[optB88-vdW] Hf4SSe3 (C2, monoclinic) (remark: doubtful: it includes the strain energy of another functional's geometry): formation enthalpy = -1.28 eV per atom
[HSE06+D3] CHN5O3 (Cc, monoclinic): cell parameter a = 8.020 angstrom, c = 6.322 angstrom, ρ_calc = 1.918 g/cc, mean distance to the closest neighbouring atom = 1.221 angstrom, lattice parameter β (conventional cell) = 100.2 °, d_min(O–first shell) = 1.014 angstrom; vs expt.: a = 7.995, b = 9.14, c = 6.227 Å (single crystal, 173 K, single-crystal X-ray diffraction, on the paper's own axes)